{"compound": "tetragonal lead metastannate (PbSnO3)", "space_group": "P4mm, tetragonal", "system": "keeping the PbTiO3 lattice", "method": "r2SCAN", "electron effective mass m* [mₑ]": 0.33}
{"compound": "SrPb", "space_group": "Cmcm", "method": "PBEsol", "DOS within ~0.2 eV of EF [states/eV per atom]": 0.446, "mean carrier speed at the Fermi energy [10⁵ m/s]": 4.469}
{"compound": "CrO6W", "system": "sheet", "method": "PBEsol", "remark": "doubtful", "ionization energy [eV]": 7.82}
{"compound": "Ni3TeO6", "space_group": "R3", "system": "-2% biaxial strain in the (0001) plane", "method": "PBEsol", "maximum spin magnetic moment on a single atom [μB]": 1.442, "strain energy [meV per atom]": 8.074, "average in-plane normal stress (+ tensile, − compressive) [GPa]": -6.079, "measured": "unstrained Ni3TeO6 (R3): ordered moment 2.03 μB (for Ni, neutron powder diffraction)"}
{"compound": "rock-salt gallium telluride", "method": "rev-vdW-DF2", "atomic volume [Å3/atom]": 25.5, "measured": "GaTe (C2/m): volume 29.94 Å³/atom (diffraction)"}
{"compound": "monoclinic Al7Ni", "space_group": "C2/m, monoclinic", "system": "-0.75% biaxial strain parallel to (001)", "method": "r2SCAN", "computed Eg [eV]": 0.00}
{"compound": "wurtzite MgO", "space_group": "P63mc", "method": "HSE06@PBE", "computed Eg^dir [eV]": 5.057, "measured": "MgO (Fm-3m): band gap 7.7 eV (approximate)"}
{"compound": "hexagonal CoMnSn", "space_group": "P63/mmc, hexagonal", "method": "PET-OMat-S (machine-learned potential)", "atomic volume [Å3/atom]": 14.8}
{"compound": "trigonal ordered AlP0.5Sb0.5", "space_group": "P3m1, trigonal", "system": "[11-20] axis strained uniaxially by -1%", "method": "PET-OMAD-S+D3(BJ) (machine-learned potential)", "strain energy [meV per atom]": 0.603, "uniaxial stress (tension positive) [GPa]": -0.813}
{"compound": "CoPdNi2Ge4", "space_group": "Pm", "method": "PBEsol", "DOS within ~0.2 eV of EF [states/eV per atom]": 0.314}
{"compound": "wurtzite magnesium selenide", "space_group": "P63mc, hexagonal", "system": "+1.5% biaxial strain parallel to (11-20)", "method": "HSE03", "computed Eg [eV]": 3.37, "measured": "unstrained MgSe (zinc blende, F-43m): band gap 4.05 eV (300 K)"}
{"compound": "orthorhombic SSe2Sn3", "space_group": "Immm, orthorhombic", "method": "rev-vdW-DF2", "enthalpy of formation [eV per atom]": -0.51}
{"compound": "trigonal As2CoNi", "space_group": "P-3m1, trigonal", "system": "[11-20] axis strained uniaxially by -1.6%", "method": "PBE", "remark": "without LO-TO splitting", "maximum zone-center phonon frequency (no LO-TO splitting) [cm-1]": 283}
{"compound": "TiMoSi2", "space_group": "Pmc21", "method": "PET-MAD-S 1.6 (machine-learned potential)", "remark": "without LO-TO splitting", "maximum zone-center phonon frequency (no LO-TO splitting) [cm-1]": 463}
{"compound": "CuPt-ordered In0.5Ga0.5Sb", "method": "PBE+D3(BJ)", "atomic volume [Å3/atom]": 32.3}
{"compound": "trigonal ordered Cd0.5Zn0.5S", "space_group": "P3m1, trigonal", "system": "+0.5% biaxial strain parallel to (0001)", "method": "HSE06@PBE", "computed Eg^dir [eV]": 2.370}